First-principles data

crystal	space group	case	theory	remark	result	experiment
HgBaNaSb	F$\bar{4}$3m	-	GGA-PBEsol	doubtful: two programs disagree under PBEsol; without LO-TO splitting	maximum zone-center phonon frequency (no LO-TO splitting) 124 cm^-1	-
ordered Cd$_{0.5}$Zn$_{0.5}$Al$_{0.5}$In$_{1.5}$O$_4$	R3m	-	Hartree-Fock	doubtful: the cell is unstable against strain in DFT	arithmetic mean of the Voigt and Reuss shear moduli 33.19 GPa; VRH-averaged elastic modulus E 93.53 GPa; elastic modulus C$_{11}$ 277.9 GPa; elastic modulus C$_{12}$ 142.0 GPa; elastic modulus C$_{13}$ 114.1 GPa; elastic modulus C$_{33}$ 252.2 GPa	-
TaCu$_3$S$_2$Te$_2$	Cmm2	-	GGA-PBEsol	-	E$_f$ -0.4 eV atom⁻¹	-
AlPtMoTi	Pmmm	-	SevenNet-0 (machine-learned potential)	-	bulk modulus B 199 GPa	-
Sb$_2$CrO$_2$Te$_3$	I4/mmm	-	PBEsol+DMFT	-	maximum long-time d-shell magnetic moment in the paramagnetic phase 3.681 μ_B; maximum instantaneous local moment of a d shell 3.864 μ_B	-
WCr$_3$Sb$_8$	P422	-	MACE-MPA-0 (machine-learned potential)	-	arithmetic mean of the Voigt and Reuss shear moduli 35.44 GPa; VRH-averaged elastic modulus E 89.89 GPa; highest phonon frequency at q = 0 for the cell used in the calculation 160.0 cm^-1; energy relative to the composition-weighted average of CrSb$_2$ and WSb$_2$ in their I4/mcm forms -12.47 meV atom⁻¹; Poisson's ratio (Hill) 0.268; isotropic aggregate V$_P$ 3.593 km/s	-
Ga$_5$InP$_5$Sb	P3m1	+2.4% (0001) biaxial strain	GFN1-xTB (tight binding)	-	atomic volume 25 Å^3/atom	-
Cu$_6$MoTi$_2$	P6/mmm	-	PET-MAD-S 1.6 (machine-learned potential)	-	elastic modulus C$_{44}$ 21.83 GPa; Poisson's ratio (Hill) 0.346; isotropic aggregate V$_P$ 5.078 km/s; polycrystalline shear wave velocity 2.465 km/s; Debye temperature from elastic wave velocities 351.1 K	-
TiZr$_2$S$_3$H$_3$Cl$_3$	Cm	-	HSE06+D3(BJ)	without LO-TO splitting	maximum zone-center phonon frequency (no LO-TO splitting) 1492 cm^-1	-
ScYPt2	P4/mmm	-	HSE06 hybrid DFT	without LO-TO splitting	maximum zone-center phonon frequency (no LO-TO splitting) 256 cm^-1	-
1T-HfS2	P-3m1	-0.75% biaxial strain in the (0001) plane	rev-vdW-DF2	-	lowest zone-center optical phonon frequency (negative if imaginary) 149.6 cm^-1; average κ$_L$ at room temperature 13.09 W/(m K); phonon thermal conductivity perpendicular to the c-axis at room temperature 18.27 W/(m K); c-axis lattice thermal conductivity at room temperature 2.727 W/(m K); average κ$_L$ at room temperature (isotopically pure) 13.19 W/(m K)	-
Sc2O3	P63/mmc	-	MACE-MPA-0 (machine-learned potential)	-	E$_f$ -3.6 eV atom⁻¹	Sc2O3 (Ia-3): formation enthalpy -1909.9 kJ/mol (298 K)
hexagonal Mn$_3$Ge	-	+2.4% (11$\bar{2}$0) biaxial strain	r2SCAN meta-GGA	-	lattice parameter a 5.542 Å; lattice parameter c 4.489 Å; mass density 6.704 g/cm^3; nearest-neighbor distance averaged over all atoms 2.704 Å; shortest Ge nearest-neighbour distance 2.711 Å; maximum distance from Ge to its first-shell neighbors 2.781 Å	unstrained Mn3Ge (D0_19, P63/mmc): a = 5.347 Å (composition Mn3.4Ge)
AgAlSe2	P3m1	-0.75% uniaxial strain along [1-100]	PBEsol+D3(BJ)	-	calculated energy band gap 0.9 eV	unstrained AgAlSe2 (I-42d): band gap 2.5 eV
ZrMn2	I4/mmm	on the lattice of VMn2	r2SCAN meta-GGA	-	D(E) averaged from about 0.2 eV below to about 0.2 eV above E$_F$ 0.854 states/eV per atom; Fermi velocity averaged over the Fermi surface 3.334 10⁵ m/s	-
SrO2	Cmcm	-	HSE06+BSE	-	binding energy E$_{bind}$ of the lowest momentum-direct exciton 2.551 eV	-